trigonal AgAu2InNi (P3m1) / PET-OMat-S (machine-learned potential) / volume: 18.9 Å³/atom
cubic C4CuGaN4 (P-43m), -0.75% uniaxial strain parallel to [111] / DFT (r2SCAN) / lattice constant a: 5.809 Å / density: 2.011 g/cm³ / mean distance to the nearest neighbour: 1.311 Å / shortest distance from Cu to its first shell of neighbours: 1.925 Å / longest distance from Cu to its first shell of neighbours: 1.927 Å / mean transverse strain: 0.331 % [experiment: unstrained C4CuGaN4 (P-43m): a = 5.729 Å (X-ray powder diffraction)]